linear response in PBEsol run on Li2Cu3Al (space group R-3m) finished: electron-phonon coupling λ = 0.29
HSE06 run on K2BrClF2 (space group C2/m) finished: computed least direct gap = 4.25 eV
r2SCAN+rVV10 with independent particles and HSE06's gap run on Hg3ZrSe2Cl6 (space group P21/c) finished: electronic permittivity by independent particles = 4.84, Abbe number = 15.5, spread of the onset of absorption between polarisations = 0.05 eV, absorption coefficient at 589 nm = 0.00 per μm
r2SCAN+rVV10 with independent particles and HSE06's gap, where absorption reaches 1 per μm run on InGa2Se3 (space group Cm) finished: photon energy at which absorption reaches 1 per μm = 1.71 eV
r²SCAN run on TiTcCo (space group Ima2) finished: density = 8.43 g/cm³, cohesive energy = 5.41 eV/atom, states at Fermi level = 0.876 per eV per atom
PBEsol run on HgSO4 (space group Pmn21) finished: magnetic moment = 0.00 μB/atom
optB86b-vdW run on (HF)4(NO2F) (space group P1) finished: magnetic moment = 0.00 μB/atom
r2SCAN+rVV10 run on SbOF3 (space group P-1) finished: density = 4.96 g/cm³, energy above competing phases = 10 meV/atom, cohesive energy = 3.82 eV/atom
r²SCAN run on Zr13Ni3Cu17Al (space group P1) finished: magnetic moment = 0.00 μB/atom
HSE06 run on ZnGeTe5 (space group I-4) finished: computed band gap = 1.14 eV
r²SCAN run on ScAlF6 (space group P312) finished: energy above competing phases = 27 meV/atom
r2SCAN+rVV10 run on TlNbOCl4 (space group C2) finished: electron effective mass = 1.36 m_e
r2SCAN+rVV10 run on NaBaOI (space group P4/nmm) finished: static dielectric constant = 9.4
r2SCAN+rVV10 run on Sc2CI2 (space group P-3m1) finished: computed band gap = 0.29 eV
r²SCAN run on CaFe2P2 (space group I4/mmm), non-spin-polarized finished: computed band gap = 0.00 eV
r2SCAN+rVV10 run on HfSb2O6 (space group P3) finished: magnetic moment = 0.00 μB/atom
r2SCAN+rVV10 run on CsPd4Si4 (space group I4/m) finished: magnetic moment = 0.00 μB/atom
r2SCAN, for the best-conducting or the mean polarisation run on BaAlSi (space group P-6m2) finished: photon energy at which transitions between bands give an ε2 of 1 for the best-conducting or the mean polarisation = 0.68 eV, energy of the lowest plasmon for the best-conducting or the mean polarisation = 11.22 eV
r²SCAN run on PtAlSe (space group P2_1/c) finished: volume = 18.7 Å³/atom
PBEsol run on Ti2InB (space group P63/mmc) finished: phonon-limited resistivity at 300 K along the best direction = 16.10 μΩ cm, ratio of the highest to the lowest resistivity by direction = 4.80, phonon-limited resistivity at 77 K by Ziman's formula = 3.11 μΩ cm, rise of the phonon-limited resistivity with temperature at 300 K = 0.39 % per K, Drude lifetime of the electrons at 300 K = 12.5 fs, plasma energy in PBEsol = 4.23 eV
HSE06 run on In2S3 (space group Imm2) finished: volume = 27.3 Å³/atom [measured: In2S3 (R-3c): volume = 21.83 Å³/atom (diffraction)]
optB86b-vdW run on MgPtI6 (space group R-3) finished: density = 6.11 g/cm³, energy above competing phases = 95 meV/atom
r²SCAN run on KCuZrS3 (space group Cmcm) finished: electronic permittivity = 7.24
r2SCAN+rVV10 run on AgTi2Si2N5 (space group P-3m1) finished: width of the hyperbolic range of photon energy = 1.13 eV, chroma C* = 19, lightness L* = 54, redness a* = 16, yellowness b* = 11, least plasma energy over polarisations = 0.49 eV
r²SCAN run on Nb2AuC (space group P6_3/mmc) finished: volume = 15.0 Å³/atom
a calculation of effective masses (r2SCAN on HSE06's structure, without spin-orbit coupling) run on CaZn4Se4S (space group Imm2) finished: hole mass in the lightest direction = 0.458 mₑ, holes' distance to the next band at their edge = 0.57 eV
a calculation of effective masses (r2SCAN on HSE06's structure, without spin-orbit coupling) run on chalcopyrite ZnSiAs2 finished: mean hole mass = 0.35 mₑ, density-of-states mass of the electrons = 0.56 mₑ, electron mass in the lightest direction = 0.30 mₑ, electron mass in the heaviest direction = 0.66 mₑ, electrons' distance to the next band at their edge = 0.16 eV, density-of-states mass of the holes = 0.38 mₑ
r2SCAN, from the optical spectrum run on Li2AuSn2 (space group I4_1/amd) finished: plasma energy of the free electrons = 4.72 eV
r²SCAN run on Pt5InGe (space group P4/mmm) finished: computed band gap = 0.00 eV
r2SCAN+rVV10 run on LiCuF4 (space group I4/mcm) finished: computed band gap = 1.45 eV
r²SCAN run on YZrS2 (space group R-3m) finished: formation energy = -1.91 eV/atom
the Bethe-Salpeter equation (on r2SCAN's bands) run on Rb2NaBiBr6 (space group Fm-3m) finished: height of the lowest singlet exciton above the lowest triplet = 664.3 meV, binding energy of the lowest singlet exciton by the Bethe-Salpeter equation = 0.785 eV